Simulation summary

Crystal	Space group	Method	Volume [Å³ per atom]	measured
MgLiB13C	Ima2	r2SCAN meta-GGA	7.3	-
SnTe	R3m	r2SCAN+rVV10	31.9	SnTe (Fm-3m): volume = 31.11 Å³/atom (diffraction)
MgSb2Te4	Fd-3m	r2SCAN+rVV10	34.6	-
NiSeO4	Cmcm	r2SCAN+U+rVV10	11.5	volume = 11.58 Å³/atom (diffraction)